DFT results

With HSE06, we obtain for Sr2GeSiN4 in I-4 a volume of 14 Å³ per atom. With LDA, we obtain for ZrCoNiZn in F-43m a volume of 13 Å³ per atom. With vdW-DF3-opt2, we obtain for In2NP in P3m1 (under biaxial strain of +1.5% in the (0001) plane) a volume of 21 Å³ per atom. With HSE06, we obtain for LaCuAl2Ga in Fmm2 a volume of 19 Å³ per atom. With PBEsol, we obtain for GaAl5P3As3 in P3m1 a volume of 22 Å³ per atom. With OFR2, we obtain for Mg2Zr2Li in I4/mmm a volume of 21 Å³ per atom. Calculations on Ge4SSe2Te in P2/m with PBEsol yield a volume of 22 Å³ per atom. With PBEsol, we obtain for SrZrN2 in R-3m a volume of 14 Å³ per atom. With PBEsol, we obtain for CsScS2 in P-3m1 a volume of 25 Å³ per atom. Calculations on Si2S3O in C2 with WC yield a volume of 20 Å³ per atom. Calculations on HfZrTaNbGe2 in C2/c with r2SCAN+SOC yield a volume of 18 Å³ per atom. Calculations on GaPOTeSe2 in P1 with PBEsol yield a volume of 25 Å³ per atom. With LDA, we obtain for AlTe (aluminum monotelluride) in R3m (under 4 GPa pressure) a volume of 27 Å³ per atom. Calculations on KCdSbBr3Cl3 in P1 with PET-OMAD-S (machine-learned potential) yield a volume of 32 Å³ per atom. Calculations on Ca6S5Se in C2/m (-2% axial strain in the [100] direction) with PBEsol yield a volume of 23 Å³ per atom. Calculations on FeIr7 in Fm-3m (under 5 GPa pressure) with PBEsol (remark: not the ground state) yield a volume of 14 Å³ per atom. With r2SCAN, we obtain for InGa4Sb5 in R3m a volume of 30 Å³ per atom. Measurements on SrCo2P2 (I4/mmm) find a volume of 16.71 Å³/atom (diffraction). Calculations on SrCo2P2 in P3_221 with PBEsol yield a volume of 16 Å³ per atom. Calculations on Ba2NiSbO6 in Fm-3m with PBEsol yield a volume of 13 Å³ per atom. Calculations on In2Ga2AsSb3 in Cm (at 3 GPa) with PBEsol yield a volume of 28 Å³ per atom. With PBEsol, we obtain for Nb3Ru2Mo in Amm2 a volume of 16 Å³ per atom. Calculations on Ni2AgZn in P4/mmm (at 6 GPa) with HISS yield a volume of 12 Å³ per atom. With r2SCAN, we obtain for AuPdIn2 in Pm a volume of 20 Å³ per atom. With PET-OMAD-S (machine-learned potential), we obtain for Ta3CN2 in Cm a volume of 11 Å³ per atom. With OFR2, we obtain for AgZr4InC2 in P-6m2 a volume of 18 Å³ per atom. Calculations on LaH2I in R-3m with LDA yield a volume of 19 Å³ per atom. Calculations on B6NP5 in P3m1 with GFN1-xTB (tight binding) yield a volume of 11 Å³ per atom. With r2SCAN, we obtain for Ag4Zn2Al in Cmmm a volume of 17 Å³ per atom. Calculations on Lu2S2BrI in Pmm2 with rVV10 yield a volume of 30 Å³ per atom. Calculations on ScAgS2 in P3m1 with PBEsol yield a volume of 20 Å³ per atom. With PBEsol, we obtain for NaAgAl2S4 in I-4 (under biaxial strain of +1% in the (001) plane) a volume of 22 Å³ per atom. With LDA, we obtain for Ba2IrAgC in P4/mmm a volume of 25 Å³ per atom.